orthorhombic Ba<sub>4</sub>GeO<sub>3</sub> (space group Cmcm, #63) | r2SCAN | modulus of elasticity in shear 26 GPa | Young modulus 67 GPa
orthorhombic Er<sub>2</sub>RhSi<sub>2</sub>B (space group Fddd, #70), (0 1 1) face | r2SCAN+rVV10 | surface formation energy 1.55 J/m²
Ni8Zn3GeSi12 (space group I-4m2) | r2SCAN | modulus of elasticity in shear 58 GPa | Young modulus 156 GPa
La6GaTe5 (space group P-3m1), (01-12) surface | r2SCAN (remark: on the second side of (01−12), next to La) | E<sub>FS</sub>(H<sub>2</sub> dissociation, adjacent fragments, r²SCAN) -1.89 eV
tetragonal Nb<sub>5</sub>WPb<sub>2</sub> intermetallic (space group P4mm, #99) | r2SCAN | computed bandgap 0.00 eV
tetragonal zirconium ruthenium oxide Zr<sub>31</sub>RuO<sub>64</sub> (space group P-42m, #111) | r2SCAN | computed bandgap 1.88 eV
monoclinic strontium yttrium thorium telluride SrY<sub>2</sub>ThTe<sub>6</sub> (space group C2/m, #12) | r2SCAN+rVV10 | net magnetic moment μ 0.00 μ_B/atom
triclinic vanadium oxide V<sub>3</sub>O<sub>5</sub> (space group P-1, #2) | r2SCAN+U | bulk elastic modulus 211 GPa [measured: V3O5 (phase not stated): bulk modulus = 269 GPa (single crystal, isothermal, linear P-V fit to 5.5 GPa, static compression)]
tetragonal FePt<sub>4</sub>Cd intermetallic (space group P4/mmm, #123), elements: metals | r2SCAN | formation energy of the most stable exchange antisite pair 0.12 eV
monoclinic Mg<sub>2</sub>As<sub>2</sub>O<sub>7</sub> (space group C2, #5), (0 0 1) face | r2SCAN | surface formation energy 1.03 J/m²
orthorhombic manganese gallium carbide Mn<sub>3</sub>GaC (space group Cmcm, #63), elements: metals | r2SCAN | formation energy of the most stable exchange antisite pair 2.40 eV
monoclinic barium scandium iridium oxide Ba<sub>15</sub>Sc<sub>16</sub>Ir<sub>4</sub>O<sub>45</sub> (space group C2/m, #12) | the study of doping limits (r2SCAN, against HSE06's band edges) | Fermi-level limit for hole doping, measured upward from the top of the valence band -0.44 eV | n-type doping limit (E<sub>CBM</sub> − E<sub>F</sub>) 1.86 eV
Pt4CuAl (space group P2/m) | r2SCAN | E<sub>form</sub> -0.48 eV/atom
LiCu3SiSe4 (space group Pnma) | r2SCAN | net magnetic moment μ 0.00 μ_B/atom
orthorhombic lanthanum vanadium oxide LaVO<sub>4</sub> (space group Pbcn, #60) | r2SCAN | volume 13.9 Å³/atom [measured: LaVO4 (P21/c): volume = 13.90 Å³/atom (293 K, diffraction)]
cubic silver platinum oxide AgPt<sub>3</sub>O<sub>4</sub> (space group Pm-3n, #223) | r2SCAN | volume 11.9 Å³/atom
tetragonal bismuth indium telluride BiIn<sub>3</sub>Te<sub>2</sub> (space group I4/mmm, #139), (2 1 1) face | r2SCAN+rVV10 | work function Φ 4.43 eV
TiTe2O6 (space group C2) | HSE06 | net magnetic moment μ 0.00 μ_B/atom
monoclinic copper oxide CuO (space group P2<sub>1</sub>/c, #14) | r2SCAN+U+rVV10 | largest site-resolved magnetic moment 0.64 Bohr magnetons | saturation magnetization 0.00 T | ferromagnetic stabilization energy relative to the lowest competing magnetic order -51 meV per magnetic atom [measured: CuO (C2/c): ordered moment = 0.6 μB (for Cu, approximate)]
W2AlB2 (space group Pmmn), (001) surface | r2SCAN | surface formation energy 1.99 J/m²
LaOF (space group Pnma), (001) surface | r2SCAN | surface formation energy 0.88 J/m²
Heusler Cu2HfAl (space group Fm-3m), (110) surface | r2SCAN | work function Φ 4.51 eV
CuAu-type NiPt, (1 0 1) face, sites: 1 | RPA, on RPBE's structures | H adsorption energy (RPA) -0.49 eV
triclinic nickel tin fluoride NiSnF<sub>4</sub> (space group P-1, #2) | r2SCAN+U | E<sub>form</sub> -2.34 eV/atom
Ti2TaO2N (space group P3121), (11-22) surface | r2SCAN | surface formation energy 2.30 J/m²
rhombohedral barium titanium fluoride BaTiF<sub>6</sub> (space group R-3m, #166) | r2SCAN | volume 14.3 Å³/atom
trigonal calcium lead bismuth telluride CaPbBi<sub>2</sub>Te<sub>5</sub> (space group P3m1, #156) | r2SCAN | volume 35.6 Å³/atom
triclinic tungsten rhenium oxide W<sub>5</sub>Re<sub>2</sub>O<sub>22</sub> (space group P-1, #2) | r2SCAN+U+rVV10 | bulk elastic modulus 41 GPa
cubic NbMn intermetallic (space group Pm-3m, #221), (2 1 0) face, no spin | r2SCAN | surface formation energy 3.24 J/m²
trigonal CsHf<sub>20</sub>C<sub>16</sub>Sb<sub>8</sub> (space group P-3m1, #164) | r2SCAN+rVV10 | computed bandgap 0.00 eV
pyrite CuTe<sub>2</sub> | r2SCAN+D4 | volume 23.9 Å³/atom
tetragonal TaW<sub>2</sub>Pd intermetallic (space group P4/nmm, #129) | r2SCAN, quasi-harmonic to first order | coefficient of linear thermal expansion parallel to c at 300 K from DFT with the r2SCAN functional 8.6 10⁻⁶/K